Calculated properties

Calculations on InGa3Al4N8 in P3m1, trigonal (uniaxial [0001] strain of +1.5%) with DFT-HSE06 yield an a-axis length of 3.172 Å, a lattice parameter c of 21.03 Å, a crystal density of 4.930 g/cc, an average nearest-neighbor distance of 1.924 Å, a shortest Al–neighbor distance in the first coordination shell of 1.881 Å and a longest Al–X distance (X = first-shell neighbor) of 1.925 Å.
With SevenNet-l3i5 (machine-learned potential), we obtain for HfGeSe4 in I41/a, tetragonal a Voigt–Reuss–Hill shear modulus of 22.11 GPa, an aggregate Young's modulus Y (VRH) of 60.11 GPa, an elastic tensor component C11 of 102.8 GPa, an elastic tensor component C12 of 59.90 GPa, an elastic tensor component C13 of 52.30 GPa and an elastic tensor component C33 of 106.1 GPa.
Calculations on orthorhombic tridymite (SiO2) in C2221, orthorhombic (biaxially strained by +1.6% in the (010) plane) with DFT-r2SCAN yield a strain-induced change in total energy of 0.345 meV atom⁻¹ and a mean in-plane normal stress in the tension-positive convention of 0.557 GPa.
With DFT-PBEsol, we obtain for Ir8Co in I4/mmm, tetragonal a bulk modulus B of 375 GPa.
Calculations on CsNaCd2P2 in P4mm, tetragonal with DFT-HSE06 yield a crystal density of 4.351 g/cc, an average nearest-neighbor distance of 2.924 Å, an a-axis length of 4.406 Å, a lattice parameter c of 8.700 Å and an average distance from the Cd site to its 4 nearest neighbors of 2.724 Å.
Calculations on N in R-3c (at 0.5 GPa) with GW (G0W0 from HSE06) (remark: doubtful: the pseudopotential, basis or grid may have caused an error) yield a calculated min. direct gap of 13.65 eV. As measured, N2 (Pa-3) has an optical gap of 8.5 eV (film, 6 K, VUV absorption).
With TM, we obtain for Li5AgS4 in C2/m, monoclinic (remark: doubtful: the gap is so narrow that the bands may be inverted) an orientationally averaged effective hole mass (harmonic average) of 1.515 mₑ.
Calculations on Rh3Ga in Fm-3m, cubic with r²SCAN+SOC yield a calculated bandgap of 0.00 eV.
With DFT-PBEsol, we obtain for Li2Ta2SeO3 in P3m1, trigonal (remark: without LO-TO splitting) a highest-frequency Γ mode without LO–TO splitting of 629 cm^-1.
With DFT (LDA), we obtain for delafossite CuInO2 in R-3m, rhombohedral a calculated min. direct gap of 0.773 eV.
Calculations on Fe3Pt8 in C2/m, monoclinic with PBEsol+SOC yield a density of electronic states g(E) within roughly 0.4 eV on either side of the Fermi level of 1.000 states/eV per atom, a largest local spin magnetic moment μ_spin of 3.117 Bohr magnetons and a maximum magnitude of the site-projected orbital moment of 0.071 Bohr magnetons.
Calculations on BeTl2SiTe4 in Fmm2 with DFT-r2SCAN yield a crystal density of 6.600 g/cc, an average nearest-neighbor distance of 2.693 Å, an a-axis length of 12.07 Å, a lattice parameter b of 12.11 Å, a lattice parameter c of 19.76 Å and an average distance from the Si site to its 4 nearest neighbors of 2.540 Å.
With DFT-r2SCAN, we obtain for Hf5ZrMnZn5 in Imm2, orthorhombic an atomic volume of 17.4 Å^3/atom.
Calculations on AuCu3-type PuAl3 ((001) biaxial strain, ε∥ = +4.5%, ε⊥ = 0) with WC yield a net spin moment of 0.00 μB per atom.
With DFT-PBEsol, we obtain for LuWO4 in Cmmm, orthorhombic (remark: without LO-TO splitting) a highest-frequency Γ mode without LO–TO splitting of 790 cm^-1.
Calculations on BaAgCu2 in R-3m with vdW-DF-C09 yield a density of electronic states g(E) within roughly 0.2 eV on either side of the Fermi level of 0.432 states/eV per atom and an avg. Fermi velocity vF of 5.379 10⁵ m/s.
Calculations on Ca7Bi3O2 in I4/mmm with DFT-HSE06 yield a density of electronic states g(E) within roughly 0.4 eV on either side of the Fermi level of 0.337 states/eV per atom.
Calculations on C18H8N4O2 in C2/m, monoclinic (P = 0.5 GPa) with SevenNet-0+D3(BJ) (machine-learned potential) yield an atomic volume of 9.1 Å^3/atom. As measured, C18H8N4O2 (C2/m) at ambient pressure has a volume of 10.04 Å³/atom (296 K, diffraction).
Calculations on KTlInF7 in Imma (Imm2 order with 0% unlike pairs) with DFT-r2SCAN yield a formation energy per atom of -2.57 eV per atom.
Calculations on Sr2PdAg in P4/mmm, tetragonal with DFT-PBEsol yield a formation energy per atom of -0.36 eV per atom.
Calculations on Nb4TeS7 in P3m1, trigonal ([11-20]–[0001] shear strain: +3.38%) with DFT (LDA) yield a density of electronic states g(E) within roughly 0.4 eV on either side of the Fermi level of 0.549 states/eV per atom.
With PET-OMAD-S (machine-learned potential), we obtain for MoRh8 in I4/mmm an atomic volume of 13.6 Å^3/atom.
With PET-OMat-S (machine-learned potential), we obtain for W2IrCo2Si4 in P3m1, trigonal a lowest zone-centre optic mode frequency (negative when imaginary) of 76.21 cm^-1.
With DFT-r2SCAN, we obtain for Ca2CuGe2 in C2/m (-1% uniaxial strain along [100]) an a-axis length of 10.46 Å, a lattice parameter b of 4.362 Å, a lattice parameter c of 10.54 Å, a crystal density of 4.540 g/cc, an average nearest-neighbor distance of 2.733 Å and a shortest Ge–neighbor distance in the first coordination shell of 2.504 Å.
With TASK, we obtain for Y5SiSe4 in I4/m a density of electronic states g(E) within roughly 0.2 eV on either side of the Fermi level of 0.386 states/eV per atom.
Calculations on Zr4BN3 in Pm-3m, cubic (P = 6 GPa) with DFT-HSE06 yield a calculated bandgap of 0.00 eV.
Calculations on K2ZrBr5Cl in I4mm with DFT-HSE06 yield a calculated bandgap of 3.90 eV.
With DFT-r2SCAN, we obtain for WCrPt2 in Cmmm, orthorhombic (remark: not the ground state) a density of electronic states g(E) within roughly 0.2 eV on either side of the Fermi level of 0.821 states/eV per atom, an avg. Fermi velocity vF of 3.438 10⁵ m/s, a spin polarization ratio near the Fermi energy of 32.95 %, a Voigt–Reuss–Hill shear modulus of 123.4 GPa, an aggregate Young's modulus Y (VRH) of 314.6 GPa and a largest local spin magnetic moment μ_spin of 3.138 Bohr magnetons.
With DFT-r2SCAN, we obtain for SrLa2PbO6 in R-3, rhombohedral an electron effective mass m* of 0.65 mₑ.
With r²SCAN+D3(BJ), we obtain for C8H20Cu2I2N4S4 in P-1, triclinic (P = 0.5 GPa) an atomic volume of 11.6 Å^3/atom. In the lab, C8H20Cu2I2N4S4 (P-1) at ambient pressure shows a volume of 12.75 Å³/atom (296 K, diffraction).
Calculations on Ti4PtAl5 in P4/mmm, tetragonal with PET-OMat-S (machine-learned potential) yield an elastic tensor component C44 of 104.8 GPa, a Poisson's ratio (Hill) of 0.271, a speed of sound (longitudinal, polycrystalline) of 6.129 km s⁻¹, a transverse sound velocity vt of the polycrystalline aggregate of 3.435 km s⁻¹ and a Debye temperature ΘD from the average sound velocity of 452.0 K.
With r²SCAN+D3(BJ), we obtain for Si2CO6 in C2 (+1% biaxial strain in the (001) plane) a strain-induced change in total energy of 0.797 meV atom⁻¹ and a mean in-plane normal stress in the tension-positive convention of 1.708 GPa.